With LDA, we obtain for Sr₄Bi₂O [I4/mmm, tetragonal] a formation energy of -1.65 eV/atom.
Calculations on CoNiB₂ [Amm2, orthorhombic] (P = 8 GPa) with r2SCAN yield a resistivity at 300 K of 13.6 μΩ cm.
With r²SCAN+rVV10, we obtain for KMgP [P4/nmm, tetragonal] a formation energy of -0.81 eV/atom.
With HISS+SOC, we obtain for BaNb₂O₆ [C2/m, monoclinic] a calculated band gap of 5.87 eV. In the lab, BaNb2O6 (C2221) shows a band gap of 3.77 eV (powder, diffuse reflectance).
Calculations on K₂GeH₆ [Fm-3m, cubic] with r²SCAN0 yield a calculated smallest direct gap of 3.396 eV.
Calculations on Cs₃LaSc₂S₆ [Cm, monoclinic] with r²SCAN+rVV10 yield a formation energy of -2.10 eV/atom.
Calculations on RuNiPt₂ [Fm-3m, cubic] with PBEsol yield a lowest optical phonon at the zone centre (negative if imaginary) of 106.9 cm⁻¹.
Calculations on orthorhombic PdSi (-2.4% uniaxial deformation along [001]) with r2SCAN (remark: without LO-TO splitting) yield a highest zone-center phonon of 381 cm-1.
With PET-MAD-S 1.6 (machine-learned potential), we obtain for La₃ZnGa₂ [P4/mmm, tetragonal] a shear modulus (Hill average) of 12.27 GPa, a Young's modulus (Hill average) of 33.90 GPa, an elastic constant C11 of 52.84 GPa, an elastic constant C12 of 43.42 GPa, an elastic constant C13 of 44.17 GPa and an elastic constant C33 of 59.55 GPa.
With rMS-RPBEl, we obtain for CeTeCl [P4/nmm, tetragonal] a density of states within about 0.2 eV of the Fermi level of 1.796 states/eV per atom, a spin polarisation near the Fermi level of 100 % and a largest spin moment on one atom of 0.957 μB.
With HSE12, we obtain for L12 VRh₃ (+0.75% uniaxial deformation along [111]) a volume of 13.2 Å³/atom. In the lab, unstrained VRh3 (Pm-3m) shows a volume of 13.66 Å³/atom (diffraction).
Calculations on CsK2InCl6 [R3] with LDA yield a shear modulus (Hill average) of 5.16 GPa, a Young's modulus (Hill average) of 14.22 GPa, an elastic constant C11 of 30.56 GPa, an elastic constant C12 of 21.14 GPa and an elastic constant C13 of 14.95 GPa.
With PBEsol, we obtain for CrTiWN₃ [P3m1, trigonal] a density of states within about 0.2 eV of the Fermi level of 0.429 states/eV per atom, a shear modulus (Hill average) of 220.8 GPa, a Young's modulus (Hill average) of 545.6 GPa, an elastic constant C11 of 646.6 GPa, an elastic constant C12 of 180.0 GPa and an elastic constant C13 of 170.3 GPa.
Calculations on ZnN₆ [C2, monoclinic] with PBEsol yield a bulk modulus of 17 GPa.
Calculations on MgSnPSb [I2₁2₁2₁, orthorhombic] with r2SCAN yield a hole mass (harmonic mean over directions) of 0.229 m_e, a shear modulus (Hill average) of 23.28 GPa, a Young's modulus (Hill average) of 60.30 GPa, a Poisson's ratio (Hill average) of 0.295 and a longitudinal speed of sound in a polycrystal of 4.379 km/s.
Calculations on TiAs [P-6m2, hexagonal] (-2% (0001) biaxial strain) with MACE-MPA-0 (machine-learned potential) yield a volume of 16.9 Å³/atom.